With DFT (PBEsol), we obtain for Al2InSi3C3N3 (P31m) (remark: doubtful) a directional harmonic mean hole mass ⟨1/mh*⟩⁻¹ of 0.750 m0. Calculations on Na3HoCl6 (P21/c) with PET-OMat-S+D3(BJ) (machine-learned potential) yield a cell volume per atom of 24.3 Å3/atom. Experiment gives it a volume of 25.39 Å³/atom (293 K, diffraction).